According to HSE06, CdSc2S4 in C2 has a calculated band gap of 3.3 eV. As measured, CdSc2S4 (spinel, Fd-3m) has an optical gap of 2.3 eV (optical absorption).

At the non-SCC DFTB (tight binding) level, β-tridymite SiO2 (-1% uniaxial strain along [1-100]) shows a volume of 16 Å³/atom. Measurements on unstrained SiO2 (P63/mmc) find a volume of 15.23 Å³/atom (diffraction).

At the SevenNet-0 (machine-learned potential) level, MgZn4O5 in R3m (+1% biaxial strain in the (0001) plane) shows an energy relative to the unstrained cell of 1.765 meV/atom and a mean in-plane stress, positive in tension of 2.268 GPa.

At the PBE level, SrMgHfTiO6 in F-43m (at 8 GPa) shows a volume of 12 Å³/atom.